PBEsol predicts that GeO4Si (space group Cmmm, No. 65) ((100)-plane biaxial strain: -2%) has an average volume per atom of 8.3 A^3/atom. r2SCAN gives Ba2BiO6Sc (space group P4/mmm, No. 123) (P4/mmm chemical order, 33% hetero-pairs) an average volume per atom of 14.9 A^3/atom. PET-OMat-S (machine-learned potential) gives C2GaV (space group P63mc, No. 186) an average volume per atom of 12.1 A^3/atom. PBEsol predicts that Ge3Ta5 (space group I4/mcm, No. 140) has an average volume per atom of 16.3 A^3/atom. MACE-MPA-0 (machine-learned potential) predicts that Ga4Al2NAs5 (space group P3m1) has an average volume per atom of 21.6 A^3/atom. PBEsol gives B4CoFe3 (space group Pm, No. 6) (ε_[010] = -3.6%, uniaxial) an average volume per atom of 7.6 A^3/atom. r2SCAN gives AuInSn (space group Amm2, No. 38) (ε_[001] = +1%, uniaxial) an average volume per atom of 24.5 A^3/atom. revPBE predicts that fluorite-type O2Sn has an average volume per atom of 11.4 A^3/atom. In experiments on O2Sn (P42/mnm), the volume is 11.91 Å³/atom (diffraction). CHGNet 0.3.0 (machine-learned potential) gives O2RuS2Sr2 (space group I4/mmm, No. 139) ((110)-plane biaxial strain: -1.5%) an average volume per atom of 17.7 A^3/atom. CHGNet 0.3.0 (machine-learned potential) gives BaSrMn2O6 (space group P63/mmc) (+2% biaxial strain in the (0001) plane) (remark: not the ground state) an average volume per atom of 13.3 A^3/atom. PBEsol gives BaSb2 (space group P6/mmm, No. 191) an average volume per atom of 34.6 A^3/atom. Experimentally, BaSb2 (P21/m) has a volume of 34.73 Å³/atom (293 K, diffraction). PET-OMat-S (machine-learned potential) predicts that As2In4NSb (space group Pm, No. 6) has an average volume per atom of 27.1 A^3/atom. r2SCAN gives Li2O (space group Pn-3m, No. 224) an average volume per atom of 11.8 A^3/atom. When Li2O (Fm-3m) is measured, the volume is 8.23 Å³/atom (diffraction). Stillinger-Weber (force field) predicts that SSeZn2 (space group R3m, No. 160) (ε_[1-100] = +0.75%, uniaxial) has an average volume per atom of 21.5 A^3/atom. PBEsol gives B4MnTa (space group R3m, No. 160) ((0001)-plane biaxial strain: -2%) an average volume per atom of 8.4 A^3/atom. PBEsol predicts that AlBIn2N4 (space group Cm, No. 8) has an average volume per atom of 11.4 A^3/atom. PBEsol gives 2H-Si an average volume per atom of 20.1 A^3/atom. In the lab, Si (Fd-3m) shows a volume of 20.02 Å³/atom (298 K, diffraction). MACE-MPA-0 (machine-learned potential) gives NbP2Ta (space group Cm, No. 8) an average volume per atom of 15.5 A^3/atom. PBE gives AlN3ScY (space group Imm2, No. 44) (external pressure of 4 GPa) an average volume per atom of 11.6 A^3/atom. PBEsol predicts that AgAuO (space group P4/mmm) (at 2.5 GPa) has an average volume per atom of 15.2 A^3/atom. PBE predicts that NbO5Sb (space group Cc, No. 9) ((001)-plane biaxial strain: -0.8%) has an average volume per atom of 12.1 A^3/atom. PBE gives SrSi2-type BaSi2 an average volume per atom of 25.7 A^3/atom. Experimentally, BaSi2 (P-3m1) has a volume of 25.20 Å³/atom (diffraction). PBE+D3 predicts that Li2O4PbSi (space group Pmmm, No. 47) has an average volume per atom of 10.8 A^3/atom. PBE predicts that Cd2Zr (space group I4/mmm, No. 139) has an average volume per atom of 21.7 A^3/atom. r2SCAN gives Ba2O6SbSc (space group P4/mmm, No. 123) (P4/mmm chemical order, 67% hetero-pairs) an average volume per atom of 14.0 A^3/atom. PBEsol predicts that AgCo2 (space group I4/mmm, No. 139) ((001)-plane biaxial strain: -1.2%) has an average volume per atom of 12.5 A^3/atom. PBE predicts that LiO3Os (space group R-3c, No. 167) has an average volume per atom of 10.1 A^3/atom. PBE gives GeHfO6Sr2 (space group Fm-3m, No. 225) (external pressure of 5 GPa) an average volume per atom of 12.3 A^3/atom. CHGNet 0.3.0+D3(BJ) (machine-learned potential) predicts that InS (space group C2/m, No. 12) ((010)-plane biaxial strain: +3%) (remark: doubtful: it relaxed to a cell whose proportions differ from the given one's by over 8%) has an average volume per atom of 24.0 A^3/atom. Measurements on unstrained InS (Pnnm) find a volume of 23.29 Å³/atom (diffraction). MACE-MPA-0+D3(BJ) (machine-learned potential) predicts that Li2NbO6Ta (space group C2/m, No. 12) has an average volume per atom of 11.9 A^3/atom. PBEsol predicts that Ge2SeSnTe2 (space group P3m1, No. 156) ((0001)-plane biaxial strain: -0.75%) has an average volume per atom of 26.0 A^3/atom. PBE predicts that Ge4N8SiSn (space group R3m, No. 160) has an average volume per atom of 10.8 A^3/atom.